First-principles data

DFT-PBEsol gives tetragonal BaN2Zr (space group P4/nmm, no. 129) a ΔH_f of -1.41 eV atom⁻¹.

PET-OMat-S (machine-learned potential) gives monoclinic Cs2I4InTl (space group P2/m, no. 10) a ΔH_f of -1.17 eV atom⁻¹.

DFT-r2SCAN predicts that trigonal Ga3In3Sb8Y2 (space group P3m1, no. 156) has a ΔH_f of -0.33 eV atom⁻¹.

PET-OMAD-S (machine-learned potential) gives Ga2Al3P3As2 (space group Imm2) a ΔH_f of -0.45 eV atom⁻¹.

DFT-r2SCAN predicts that monoclinic Br3Cl2IRb6 (space group C2, no. 5) has a ΔH_f of -2.08 eV atom⁻¹.

DFT (LDA) gives tetragonal Cu2IrTi (space group P4/mmm, no. 123) a ΔH_f of -0.31 eV atom⁻¹.

DFT-PBEsol gives Sn2ZnSSe2 (space group P3m1) a ΔH_f of -0.38 eV atom⁻¹.

DFT-HSE06 predicts that monoclinic Ag2Al2SSe2Te (space group C2, no. 5) (remark: doubtful: it includes the strain energy of another functional's geometry) has a ΔH_f of -0.72 eV atom⁻¹.

r²SCAN+rVV10 predicts that Ti2ZnPb (space group P4/mmm) has a ΔH_f of -0.15 eV atom⁻¹.

HSE06+D3(BJ) gives trigonal BFSe (space group P3m1, no. 156) (remark: doubtful: it includes the strain energy of another functional's geometry) a ΔH_f of -1.36 eV atom⁻¹.

DFT-r2SCAN gives orthorhombic As3BiTl4 (space group Amm2, no. 38) a ΔH_f of 0.11 eV atom⁻¹.

r²SCAN+D3(BJ) predicts that trigonal NaSi (space group P3m1, no. 156) has a ΔH_f of 0.00 eV atom⁻¹.

rVV10 predicts that monoclinic NiPtSe4 (space group P2/m, no. 10) has a ΔH_f of -0.29 eV atom⁻¹.

SOGGA predicts that tetragonal C3NbTaTi (space group P4mm, no. 99) has a ΔH_f of -0.76 eV atom⁻¹.

AM05 predicts that orthorhombic Co2NiZr2 (space group Immm, no. 71) (remark: doubtful: it includes the strain energy of another functional's geometry) has a ΔH_f of -0.34 eV atom⁻¹.

DFT-r2SCAN gives orthorhombic HfO8SiSn2 (space group Cmm2, no. 35) a ΔH_f of -2.56 eV atom⁻¹.

DFT-HSE06 gives tetragonal AuPdPtTi (space group I-4m2, no. 119) a ΔH_f of -0.74 eV atom⁻¹.

DFT (LDA) gives monoclinic ClTeTl3 (space group C2/m, no. 12) (remark: doubtful: it includes the strain energy of another functional's geometry) a ΔH_f of -0.45 eV atom⁻¹.

DFT-HSE06 predicts that monoclinic Al4As2NP (space group Pm, no. 6) has a ΔH_f of -0.65 eV atom⁻¹.

SevenNet-0 (machine-learned potential) gives triclinic Ge3N4O2Si (space group P1, no. 1) a ΔH_f of -0.87 eV atom⁻¹.

r²SCAN+SOC gives rhombohedral GePt (space group R-3m, no. 166) a ΔH_f of -0.35 eV atom⁻¹. When GePt (Pnma) is measured, the formation enthalpy is -90.79 kJ/mol (direct synthesis calorimetry).

DFT-PBEsol predicts that tetragonal Ge2LaNbO8 (space group I-4, no. 82) has a ΔH_f of -2.34 eV atom⁻¹.

PET-MAD-S 1.6 (machine-learned potential) gives tetragonal Ag3Ba4CuMg4 (space group I4mm, no. 107) a ΔH_f of -0.18 eV atom⁻¹.

DFT-HSE06 gives cubic BiCaNa (space group F-43m, no. 216) (remark: doubtful: it includes the strain energy of another functional's geometry) a ΔH_f of -0.76 eV atom⁻¹.

WC predicts that TaMn4Pt (space group F-43m) has a ΔH_f of -0.23 eV atom⁻¹.

DFT (LDA) gives orthorhombic In2ScY2 (space group Immm, no. 71) (remark: doubtful: it includes the strain energy of another functional's geometry) a ΔH_f of -0.41 eV atom⁻¹.

PET-OMat-S (machine-learned potential) predicts that tetragonal NiV4Zn (space group P4/mmm, no. 123) has a ΔH_f of -0.06 eV atom⁻¹.

DFT-HSE06 predicts that tetragonal CHfNZr (space group I-4m2, no. 119) has a ΔH_f of -1.50 eV atom⁻¹.

r²SCAN+SOC predicts that rhombohedral Sr2Y (space group R-3m, no. 166) has a ΔH_f of 0.21 eV atom⁻¹.

r²SCAN+SOC gives AgInTe2 (space group P3m1) (remark: doubtful: it includes the strain energy of another functional's geometry) a ΔH_f of -0.30 eV atom⁻¹. Experiment gives AgInTe2 (I-42d) a formation enthalpy of -123 kJ/mol.

RPA@r²SCAN predicts that tetragonal GaKMg2O4 (space group I-42m, no. 121) has a ΔH_f of -2.40 eV atom⁻¹.

DFT-PBEsol gives tetragonal GaHfTiZn (space group I-4m2, no. 119) a ΔH_f of -0.36 eV atom⁻¹.